{"compound": "GaSbP2", "space_group": "P-4m2", "system": "at 1.5 GPa", "method": "r2SCAN+rVV10", "theoretical band gap Eg [eV]": 0.0}
{"compound": "cubic double perovskite GaSr2SbO6", "measured": "GaSr2SbO6 (B-site ordered tetragonal double perovskite, I4/m): band gap 3.83 eV (powder, 300 K, diffuse reflectance)", "method": "HSE06@PBE", "theoretical band gap Eg [eV]": 2.8}
{"compound": "Hg2CdTe3", "space_group": "C2", "system": "+1.2% biaxial strain in the (001) plane", "method": "LDA", "theoretical band gap Eg [eV]": 0.4}
{"compound": "sphalerite ZnSe", "system": "-1% uniaxial strain along [111]", "measured": "unstrained ZnSe (F-43m): band gap 2.82 eV", "method": "B3PW91", "theoretical band gap Eg [eV]": 2.5}
{"compound": "spinel Al2CdS4", "measured": "Al2CdS4 (I-4): band gap 3.94 eV (single crystal, 85 K, transmittance and reflectance)", "method": "PBE", "theoretical band gap Eg [eV]": 2.6}
{"compound": "NbInBa2O6", "space_group": "P4/mmm", "system": "+1% biaxial strain in the (001) plane", "method": "vdW-DF2", "theoretical band gap Eg [eV]": 0.3}
{"compound": "AuTi3La2Si4", "space_group": "P-4m2", "system": "on the lattice of La2Mn3AuSi4", "method": "LDA", "theoretical band gap Eg [eV]": 0.0}
{"compound": "MoK3Br6", "space_group": "Fm-3m", "method": "HSE06@PBE", "theoretical band gap Eg [eV]": 3.3}